First-principles data

compound; symmetry; method; volume [Å³ per atom]; experiment
hexagonal LuCo3B2; P6/mmm, #191; vdW-DF-cx; 10.4; volume = 10.77 Å³/atom (diffraction)
antifluorite Rb2S; Fm-3m, #225; r2SCAN+rVV10; 38.1; volume = 37.31 Å³/atom (diffraction)
orthorhombic CsYCdSe3; Cmcm, #63; HSEsol; 30.8; volume = 30.91 Å³/atom (153 K, diffraction)
hcp Ho; P6_3/mmc, #194; revTPSS; 30.1; volume = 31.12 Å³/atom (diffraction)
tetragonal LaOCl; -; DFT (PBEsol); 18.9; volume = 19.47 Å³/atom (293 K, diffraction)
trigonal PtSe2; P-3m1, #164; optB88-vdW; 21.4; volume = 20.18 Å³/atom (diffraction)
hcp Gd; -; PBE0; 34.9; volume = 33.05 Å³/atom (106 K, diffraction)
tetragonal LaAgSb2; P4/nmm, #129; vdW-DF3-opt2; 26.2; -